GFN1-xTB (tight binding) run on W3NbSe8 (space group P-6m2) finished: density of states within about 0.4 eV of the Fermi level = 0.323 states/eV per atom, shear modulus (Hill average) = 28.91 GPa, Young's modulus (Hill average) = 73.59 GPa, elastic constant C11 = 153.9 GPa, elastic constant C12 = 27.86 GPa, elastic constant C13 = 13.98 GPa
GGA-PBEsol run on Cu9Ni2Au (space group P4/mmm) finished: density of states within about 0.4 eV of the Fermi level = 0.508 states/eV per atom
r²SCAN run on RuRh2In3 (space group I4/mmm), I4/mmm order with 56% unlike pairs (remark: doubtful: the average over energy may be far from the value at the Fermi level itself, and can even change the other way) finished: density of states within about 0.4 eV of the Fermi level = 0.305 states/eV per atom
r²SCAN run on Ru₆Al₄SiGe (space group C2/m) finished: density of states within about 0.4 eV of the Fermi level = 0.540 states/eV per atom
HSE run on Pb₅Si₄C₃ (space group Pm), at 1 GPa finished: density of states within about 0.4 eV of the Fermi level = 0.195 states/eV per atom
MS-PBEl run on β-BiFeO3 (space group Pnma) (remark: not the ground state) finished: density of states within about 0.4 eV of the Fermi level = 0.180 states/eV per atom, spin polarisation near the Fermi level = -32.99 %, largest spin moment on one atom = 4.129 μB [expt.: BiFeO3 (R3c): ordered moment = 3.9 μB (for Fe, give or take 0.2, including the spin that spreads onto neighbouring oxygen, at 5 K, by inelastic neutron scattering, on a single crystal)]
r²SCAN run on ZrMoSi (space group Pnma), +2% biaxial strain parallel to (100), zero out-of-plane strain finished: density of states within about 0.4 eV of the Fermi level = 0.456 states/eV per atom, energy relative to the unstrained cell = 16.75 meV/atom, mean in-plane stress, positive in tension = 7.756 GPa
r²SCAN run on Ti3TaCo4Cu4 (space group Pmm2) finished: density of states within about 0.4 eV of the Fermi level = 0.893 states/eV per atom